DFT results

Calculations on cubic double perovskite barium magnesium tungstate (under biaxial strain of +1.6% in the (001) plane, other dimensions fixed) with CHGNet 0.3.0 (machine-learned potential) yield a strain energy per atom of 5.011 meV atom⁻¹ and a mean in-plane stress (negative in compression) of 3.538 GPa. With PBE+D3, we obtain for Al3As2Sb (I-4m2, tetragonal) an atomic volume of 25.2 A^3/atom. Calculations on Rh6PbGe (P-6m2) (-1.2% biaxial strain in the (0001) plane) with DFT-PBEsol yield a mean density of states in a window of roughly ±0.2 eV centred on EF of 0.835 states/eV per atom. With GFN1-xTB (tight binding), we obtain for a sheet of WS2 a mean 2D Young's modulus of 112.7 N/m. Calculations on SnSi9 (I-4m2) with PET-MAD-S 1.6 (machine-learned potential) yield an atomic volume of 21.4 A^3/atom. With rVV10, we obtain for strontium zirconate (P4mm, tetragonal) (remark: doubtful: it includes the strain energy of another functional's geometry) a ΔHf of -3.50 eV atom⁻¹. Experiment gives SrZrO3 (Pnma) a formation enthalpy of -422.6 kcal/mol (298 K). With DFT-r2SCAN, we obtain for NbWS2Te2 (P3m1) (+0.5% uniaxial strain along [1-100]) a mean density of states in a window of roughly ±0.2 eV centred on EF of 0.608 states/eV per atom. Calculations on Cu2GaInO4 (P-3m1) with DFT-PBEsol yield an electron effective mass of 0.46 m_0. With DFT-PBEsol, we obtain for lithium orthotitanate (Cmcm, orthorhombic) (sheared by +4.5% between the [001] and [010] axes) a strain energy per atom of 2.937 meV atom⁻¹ and a shearing stress of 2.114 GPa. Calculations on the magnesium zinc chloride MgZnCl4 (C2/m, monoclinic) (biaxially strained by -1.6% in the (100) plane) with r²SCAN+D4 (remark: doubtful) yield an electron effective mass of 0.50 m_0. With DFT (LDA), we obtain for an atomically thin sheet of MnFeSSe (remark: doubtful) a mean density of states in a window of roughly ±0.2 eV centred on EF of 0.709 states/eV per atom, a spin polarization P close to the Fermi level of -34.71 % and a maximum local spin moment of 1.989 μB. Calculations on the titanium indium tin silicide Ti12In2SnSi (P-6m2, hexagonal) with DFT-PBEsol yield an atomic volume of 16.8 A^3/atom. With DFT-PBEsol, we obtain for the Ta-Ag compound TaAg3 (Pm-3m, cubic) (constrained to the TaRu3 lattice) a mean density of states in a window of roughly ±0.2 eV centred on EF of 1.557 states/eV per atom and a mean magnitude of the group velocity on the Fermi surface of 2.233 10⁵ m/s. With DFT-PBEsol, we obtain for the tungsten molybdenum oxide WMoO6 (I4/mmm, tetragonal) (remark: doubtful: the gap is so narrow that the bands may be inverted) a directional harmonic mean hole mass ⟨1/mh*⟩⁻¹ of 1.800 m_0. Calculations on the gallium aluminum antimonide GaAl2Sb3 (Imm2, orthorhombic) (+0.75% strain applied along the [010] axis) with DFT-PBEsol yield a frequency of the lowest Γ-point optical mode (negative values denote imaginary frequencies) of 57.82 1/cm. With DFT-PBEsol, we obtain for CoFe (Pm-3m) (remark: without LO-TO splitting) a highest phonon wavenumber at q = 0 (without LO–TO splitting) of 250 1/cm. With DFT-PBE, we obtain for the titanium vanadium oxide TiVO4 (I-4m2, tetragonal) an a of 3.771 Å, a unit cell dimension c of 9.576 Å, a calculated density of 3.970 g/cm^3, a nearest-neighbor distance averaged over all atoms of 1.929 Å, a minimum first-shell distance around O of 1.922 Å and a longest center-to-vertex distance in the O coordination polyhedron of 2.024 Å. Calculations on the Hf-Zr compound HfZr (Cmmm, orthorhombic) (pressurized to 4.5 GPa) with RPBE yield an atomic volume of 22.2 A^3/atom. Calculations on GaB3N2As2 (R3m) with rev-vdW-DF2 yield a calculated density of 5.075 g/cm^3, a nearest-neighbor distance averaged over all atoms of 1.757 Å, an a of 3.196 Å, a unit cell dimension c of 31.06 Å and an average first-shell bond length around the As site of 2.010 Å. With DFT (LDA), we obtain for L12 Fe3Ni a magnetic moment of 1.32 μB per atom. Calculations on an atomically thin sheet of lead bismuth selenide PbBi2Se4 with WC yield an electron effective mass of 0.11 m_0. Calculations on the copper zirconium tungsten oxide CuZrWO6 (P42nm, tetragonal) (biaxially strained by +1% in the (110) plane) with DFT-PBEsol yield an a of 4.773 Å, a unit cell dimension c of 9.199 Å, a calculated density of 6.888 g/cm^3, a nearest-neighbor distance averaged over all atoms of 1.953 Å, a minimum first-shell distance around O of 1.893 Å and a longest center-to-vertex distance in the O coordination polyhedron of 2.133 Å. Calculations on Ga3PAs2 (P3m1) (at 4 GPa) with DFT (LDA) yield a directional harmonic mean hole mass ⟨1/mh*⟩⁻¹ of 0.140 m_0. Calculations on CaGa2As2 (R-3m) with PBE+D3(BJ) yield a frequency of the lowest Γ-point optical mode (negative values denote imaginary frequencies) of 73.35 1/cm. Calculations on nickel monoaluminide (P213, cubic) (constrained to the PtAl lattice) with DFT-r2SCAN yield a nearest-neighbor distance averaged over all atoms of 2.523 Å and a ⟨dNN⟩ (Ni site, 7-fold coordination) of 2.615 Å. Calculations on Hf2Nb2TiC5 (R3m) with SevenNet-l3i5 (machine-learned potential) yield an atomic volume of 11.6 A^3/atom. Calculations on WMoS2Se2 (Pm, monoclinic) (under biaxial strain of +3% in the (001) plane, other dimensions fixed) with PBE0@PBE yield a computed bandgap of 1.56 eV. In the lab, WMoS2Se2 (alloy, P63/mmc) shows an optical gap of 1.74 eV (nanostructure, UV-Vis absorbance). With DFT-PBEsol, we obtain for Hf2ZrTaO8 (Amm2) (-1.5% uniaxial strain along [010]) an atomic volume of 10.8 A^3/atom. With DFT-r2SCAN, we obtain for TiMoRu3Co3 (P4mm) an atomic volume of 12.7 A^3/atom. With DFT-r2SCAN, we obtain for V4CN3 (P3m1) (-2.25% uniaxial strain along [11-20]) an average transverse strain of 0.759 %. Calculations on the erbium cobalt chromium germanide Er2Co3CrGe4 (P-4m2, tetragonal) with DFT-PBE yield a ΔHf of -0.53 eV atom⁻¹. Calculations on Zn2SSe (P3m1) (+0.5% uniaxial strain along [0001]) with HSE06@PBE yield a computed bandgap of 2.46 eV.